Benchmark for LaNbO3(TeO3) (P-1)

Volume
- calculated, HSE06 hybrid DFT: 14.51 Å³/atom
- calculated, r2SCAN meta-GGA: 14.55 Å³/atom
- experiment: 14.45 Å³/atom (diffraction)